First-principles data

Calculations on NbRhNi2(001) [No. 59] (13.8 Å slab) with HSE yield a density of states within about 0.2 eV of the Fermi level of 0.406 states/eV per atom. With r²SCAN, we obtain for ordered Hf0.5Ti1.5CN [No. 99] a density of states within about 0.2 eV of the Fermi level of 0.268 states/eV per atom. With r²SCAN, we obtain for ScHf2Si2 [No. 127] a density of states within about 0.2 eV of the Fermi level of 0.887 states/eV per atom. With HSE, we obtain for Fe8Al2Si(100) [No. 12] (15.0 Å slab) a density of states within about 0.2 eV of the Fermi level of 0.318 states/eV per atom, a spin polarisation near the Fermi level of -14.64 % and a largest spin moment on one atom of 3.093 μB. In experiments on CrGa2Sb2 (orthorhombic Iba2), the ordered moment is 1.5 μB (ceramic, for Cr, SQUID magnetometry). With GGA-PBEsol, we obtain for CrGa2Sb2 [Ibam] a density of states within about 0.2 eV of the Fermi level of 0.196 states/eV per atom, a spin polarisation near the Fermi level of -1.47 % and a largest spin moment on one atom of 1.938 μB. With HSE, we obtain for MgYAu4Zn2(11-20) [No. 166] (11.2 Å slab) (remark: doubtful) a density of states within about 0.2 eV of the Fermi level of 0.417 states/eV per atom. With TM, we obtain for SmOBr [P4/nmm] a density of states within about 0.2 eV of the Fermi level of 1.666 states/eV per atom, a spin polarisation near the Fermi level of 100 % and a largest spin moment on one atom of 4.957 μB. Calculations on V2RhPd2(110) [No. 139] (7.6 Å slab) with DFT-LDA yield a density of states within about 0.2 eV of the Fermi level of 1.228 states/eV per atom. Calculations on a (010) film of Sr3PdCu (film thickness ~8 Å, plane indexed on the ordered lattice, Na replacing the outermost Sr atoms) with r²SCAN yield a density of states within about 0.2 eV of the Fermi level of 0.495 states/eV per atom. Calculations on the (11-20) surface of ZrNbCAs [P-3m1] (8.4 Å film) with r²SCAN yield a density of states within about 0.2 eV of the Fermi level of 0.302 states/eV per atom. Calculations on the (110) facet of lanthanum monoantimonide (LaSb) [No. 123] (14.6 Å slab) with r2SCAN+rVV10 (remark: doubtful) yield a density of states within about 0.2 eV of the Fermi level of 0.400 states/eV per atom. Calculations on the (11-20) surface of VTi3C3N [R3m] (4.5 Å film) with HISS yield a density of states within about 0.2 eV of the Fermi level of 0.221 states/eV per atom.